{"formula": "trigermanium tetranitride", "sg": "I-43d, #220", "case": "(111) biaxial strain, ε = +1.5%", "xc": "PBE", "conduction-band effective mass [mₑ]": 0.20}
{"formula": "NbWSe3S", "case": "sheet", "xc": "PBE", "density of states within about 0.2 eV of the Fermi energy [states/eV per atom]": 0.656}
{"formula": "Mo5As4", "sg": "I4/m", "xc": "AM05", "ΔE_f [eV per atom]": -0.28}
{"formula": "Se5SnTe3W3", "sg": "Pm, #6", "case": "under uniaxial strain of -1.5% in the [010] direction", "xc": "vdW-DF2", "density of states within about 0.4 eV of the Fermi energy [states/eV per atom]": 0.282}
{"formula": "willemite-II trisilicon tetranitride", "case": "under uniaxial strain of +1% in the [001] direction", "xc": "PBE", "calculated density [g/cm³]": 3.401, "mean NN distance [Å]": 1.756, "shortest N–neighbor distance in the first coordination shell [Å]": 1.756, "d_max from N to its first coordination shell [Å]": 1.758, "average lateral strain [%]": -0.341, "experimental value": "unstrained Si3N4 (phase not stated): density 3.184 g/cm³"}
{"formula": "LiNbO3-type magnesium metasilicate", "case": "under uniaxial strain of +1.5% in the [0001] direction", "xc": "PBEsol", "strain energy per atom [meV per atom]": 1.979, "uniaxial tensile stress (negative in compression) [GPa]": 4.833}
{"formula": "As2HKO6", "sg": "P21/c, #14", "case": "(100) biaxial strain, ε = +1.2%", "xc": "PBE", "d_max from O to its first coordination shell [Å]": 1.938, "strain perpendicular to the (100) plane [%]": -1.224}
{"formula": "CdSnS2", "sg": "P-6m2", "xc": "LDA", "mean atomic volume [Å^3/atom]": 27.9}
{"formula": "SnO", "case": "sheet, -2% biaxial strain in its plane", "xc": "SevenNet-l3i5 (machine-learned potential)", "lowest optical phonon frequency at Γ (imaginary shown as negative) [cm^-1]": 95.40}
{"formula": "PbCaF4", "sg": "R-3m", "xc": "LDA", "remark": "doubtful: it includes the strain energy of another functional's geometry", "ΔE_f [eV per atom]": -3.30}
{"formula": "As2Ga3P", "sg": "Imm2, #44", "xc": "LDA", "v_L (polycrystal) [km s⁻¹]": 5.344, "polycrystalline transverse sound velocity [km s⁻¹]": 3.122, "Debye temperature derived from elastic moduli [K]": 371.7}
{"formula": "CuPt-ordered GaP0.5As0.5", "sg": "R3m, #160", "case": "(11-20) biaxial strain, ε = +1.5%", "xc": "PBEsol", "calculated energy gap [eV]": 0.68, "experimental value": "unstrained GaP0.5As0.5 (alloy, F-43m): band gap 2.0 eV (300 K)"}
{"formula": "HfO5W", "sg": "Pc, #7", "case": "+4.5% shear, axes [010] and [100]", "xc": "PBE", "mean NN distance [Å]": 1.890, "shortest W–neighbor distance in the first coordination shell [Å]": 1.789, "d_max from W to its first coordination shell [Å]": 2.111}
{"formula": "NbRu2Ti", "sg": "P4/mmm, #123", "xc": "PBEsol", "elastic stiffness coefficient c13 [GPa]": 195.6, "elastic stiffness coefficient c33 [GPa]": 342.8, "elastic stiffness coefficient c44 [GPa]": 92.94, "ν (Hill average)": 0.333, "v_L (polycrystal) [km s⁻¹]": 6.183, "polycrystalline transverse sound velocity [km s⁻¹]": 3.093}
{"formula": "NaBiS2", "sg": "R-3m", "xc": "PBEsol", "mean atomic volume [Å^3/atom]": 23.4}
{"formula": "Mg4Te3Se", "sg": "P-43m", "xc": "LDA", "bulk modulus B [GPa]": 41}